NiAs2O4 (P42/mbc): theory against experiment

### Lattice constant a
| source | value | notes |
|---|---|---|
| DFT (PBEsol) | 8.156 Å | calculated |
| PBE+U | 8.352 Å | calculated |
| lab | 8.24 Å | PbPb2O4 type |

### Lattice constant c
| source | value | notes |
|---|---|---|
| DFT (PBEsol) | 5.66 Å | calculated |
| PBE+U | 5.776 Å | calculated |
| lab | 5.62 Å | Pb3O4 type |
| lab | 5.63 Å | PbPb2O4 type |
| lab | 5.612 Å | single crystal, 293 K, single-crystal X-ray diffraction |